Simulation summary

According to HISS, wurtzite ZnO in P63mc has a calculated band gap by HISS of 3.45 eV and a calculated excess of the least direct gap over the band gap by HISS of 0.00 eV. Experimentally, it has a band gap of 3.2 eV (wurtzite).
At the HISS level, Ag2MgGeO4 in I-4 shows a calculated band gap by HISS of 2.84 eV and a calculated excess of the least direct gap over the band gap by HISS of 0.22 eV.
At the HISS level, AgCd32Be7Te40 in I-4 shows a calculated band gap by HISS of 0.00 eV.
According to HISS, InAsF6 in No. 148 has a calculated band gap by HISS of 5.13 eV and a calculated excess of the least direct gap over the band gap by HISS of 0.17 eV.
According to HISS, Sr3CdO4 in Pm-3m has a calculated band gap by HISS of 2.59 eV and a calculated excess of the least direct gap over the band gap by HISS of 0.43 eV.
According to HISS, orthorhombic LaGaO3 in No. 62 has a calculated band gap by HISS of 6.46 eV and a calculated excess of the least direct gap over the band gap by HISS of 0.03 eV. In experiments on it, the band gap is 4.4 eV (orthorhombic perovskite).
According to HISS, CaO has a calculated band gap by HISS of 6.19 eV and a calculated excess of the least direct gap over the band gap by HISS of 0.44 eV. Measurements on CaO (Fm-3m) find a band gap of 7.0 eV.
According to HISS, ZnSe has a calculated band gap by HISS of 2.85 eV and a calculated excess of the least direct gap over the band gap by HISS of 0.00 eV. In the lab, it shows a band gap of 2.7 eV (bulk).
According to HISS, Ca3CdO4 in No. 65 has a calculated band gap by HISS of 5.10 eV and a calculated excess of the least direct gap over the band gap by HISS of 0.36 eV.
According to HISS, Cd3ZnSe4 in No. 215 has a calculated band gap by HISS of 2.08 eV and a calculated excess of the least direct gap over the band gap by HISS of 0.00 eV.
At the HISS level, SnXe7I8F56 in No. 12 shows a calculated band gap by HISS of 4.23 eV.